DFT results

According to DFT (r2SCAN), sodium molybdate (Na$_2$MoO$_4$) (Fd-3m) (+2% biaxial strain in the (001) plane, other dimensions held) has a lowest optical phonon at the zone centre (negative if imaginary) of 109.4 cm⁻¹, a mean electronic relative permittivity of 2.758, a long-wavelength refractive index (mean over directions) of 1.661 and a birefringence (extraordinary less ordinary index) of -0.007. When unstrained Na2MoO4 (Fd-3m) is measured, the refractive index is 1.714 (powder, at 589 nm, grain immersion).
According to DFT (LDA), ordered NiSi$_{0.25}$Ge$_{0.75}$ (P2$_1$/m) has a lattice constant a of 5.246 Å, a lattice constant b of 3.371 Å, a lattice constant c of 11.30 Å, a density of 7.992 g/cm³, a mean distance to the nearest neighbour of 2.289 Å and a β of the conventional cell of 90.14 °.
According to PBE+rVV10L, cubic PbHfO3 (Pm-3m) (started as Pm-3m) has a volume of 14.2 Å³ per atom. When PbHfO3 (Pbam) is measured, the volume is 14.10 Å³/atom (100 K, diffraction).
According to DFT-PBE, silver carbonate (Ag$_2$CO$_3$) (C2/m) (at 2.5 GPa) has a volume of 13.0 Å³ per atom. Experiment gives Ag2CO3 (P21/m) at ambient pressure a volume of 12.57 Å³/atom (diffraction).
At the PBE+D3(BJ) level, ordered MoS$_{0.75}$Se$_{0.75}$Te$_{0.5}$ (Pm) shows a theoretical band gap of 0.55 eV.
According to DFT-PBEsol, AgAuNi$_2$ (Pmm2) (-3% uniaxial strain along [100]) has a longest distance from Ag to its first shell of neighbours of 2.731 Å and a mean transverse strain of 1.024 %.
According to Buckingham (force field), anatase titanium dioxide has an energy relative to the Pnma structure of -242.9 meV/atom.
According to PBE+D3, In4Al2Sb3As3 (Pmm2) has a volume of 30.3 Å³ per atom.
According to PBE+D3(BJ), AlB5P6 (Amm2) has a volume of 16.3 Å³ per atom.
At the rVV10 level, H4FeNiO4 (P2/m) shows a net moment of 0.60 μB per atom.
At the DFT-PBEsol level, ZrAl$_2$CaO$_6$ (Imm2) shows a hole mass (harmonic mean over directions) of 1.162 m_e.
According to HSEsol, an isolated sheet of tungsten dioxide (WO$_2$) has a theoretical smallest direct gap of 2.714 eV.
According to MACE-MPA-0 (machine-learned potential), BiSbSe4 (Cmmm) has a volume of 30.9 Å³ per atom.
According to DFT (r2SCAN), WFe$_3$O$_6$ (P-1) has a net moment of 0.00 μB per atom.
At the PBE+D3(BJ) level, ordered WS$_{1.5}$Se$_{0.5}$ (P3m1) (at 4.5 GPa) shows a static permittivity of 13.2.
At the PET-OMat-S (machine-learned potential) level, Bi$_2$PtIn$_2$ (C2/c) (+1.2% biaxial strain in the (001) plane) shows a volume of 26.8 Å³ per atom.
At the PET-OMAD-S (machine-learned potential) level, TaSiAs (P4/nmm) (-0.5% biaxial strain in the (001) plane) shows a volume of 15.7 Å³ per atom. In the lab, unstrained TaSiAs (P4/nmm) shows a volume of 16.03 Å³/atom (diffraction).
At the DFT-PBE level, ordered W$_{0.5}$Mo$_{0.5}$O$_3$ (P4mm) shows an energy of formation of -2.04 eV per atom.
At the DFT (LDA) level, Al3PAs2 (I-4m2) shows a hole mass (harmonic mean over directions) of 0.273 m_e, a shear modulus (Hill average) of 44.94 GPa, a Young's modulus (Hill average) of 113.3 GPa, an elastic constant C11 of 148.0 GPa and an elastic constant C12 of 30.98 GPa.
According to non-SCC DFTB (tight binding), β-silicon nitride (+1.5% uniaxial strain along [0001]) (remark: without LO-TO splitting) has a top optical phonon of 1129 cm⁻¹. When unstrained Si3N4 (P63/m) is measured, the highest zone-centre phonon is 1047 cm⁻¹ (Raman).
At the DFT-PBE level, LiNbO3-type lithium tantalate (+1.5% uniaxial strain along [11-20], other dimensions held) shows a mean electron mass of 0.94 electron masses.
At the CHGNet 0.3.0+D3(BJ) (machine-learned potential) level, ordered CdSe$_{0.5}$S$_{0.5}$ (P-4m2) (-1% uniaxial strain along [100]) shows a lowest optical phonon at the zone centre (negative if imaginary) of 45.29 cm⁻¹.
According to DFT (r2SCAN), V$_8$CO (P4/mmm) (at 6 GPa) has a density of states within about 0.2 eV of the Fermi level of 1.140 states/eV per atom.
At the MACE-MPA-0 (machine-learned potential) level, GST124 (GeSb$_2$Te$_4$) (I-4m2) (at 2 GPa) shows a volume of 30.6 Å³ per atom.
According to WC, Nb$_3$Hf$_5$ (Pm) (at 5 GPa) has a density of states within about 0.2 eV of the Fermi level of 1.082 states/eV per atom.
At the DFT-PBEsol level, ordered W$_{0.5}$Mo$_{0.5}$N (P-3m1) shows an elastic Debye temperature of 677.8 K.
At the DFT-PBE level, alpha-Sn (Fd-3m) shows a density of states within about 0.2 eV of the Fermi level of 0.077 states/eV per atom, a shear modulus (Hill average) of 21.02 GPa, a Young's modulus (Hill average) of 52.95 GPa, an elastic constant C11 of 56.35 GPa, an elastic constant C12 of 26.81 GPa and an elastic constant C44 of 26.64 GPa. In experiments on Sn (Fd-3m), the C11 is 69 GPa (gray tin, 300 K), the C12 is 29 GPa (diamond) and the C44 is 32 GPa (inelastic neutron scattering data). In experiments on Sn (body-centred tetragonal, I41/amd), the shear modulus is 19 GPa. In experiments on Sn (β (tetragonal), I41/amd), the Young's modulus is 44 GPa.
According to GFN1-xTB (tight binding), GeSi$_2$N$_4$ (P2$_1$/m) (-0.5% biaxial strain in the (100) plane) has a volume of 11.8 Å³ per atom.
At the MACE-MPA-0 (machine-learned potential) level, ordered Sn$_{0.5}$Si$_{0.5}$O$_2$ (I4$_1$md) (remark: without LO-TO splitting) shows a top optical phonon of 841 cm⁻¹.
According to DFT (r2SCAN), alpha′-InAg$_3$ (Pm-3m) (+3% uniaxial strain along [001]) has a density of states within about 0.2 eV of the Fermi level of 0.283 states/eV per atom and a mean Fermi velocity of 12.47 10⁵ m/s.
At the r2SCAN+rVV10 level, AlSb$_2$PTe$_5$ (P3m1) shows a density of states within about 0.4 eV of the Fermi level of 0.349 states/eV per atom.
According to revPBE+D3(BJ), Zn$_2$CdS$_3$ (P3m1) has a mean electron mass of 0.17 electron masses.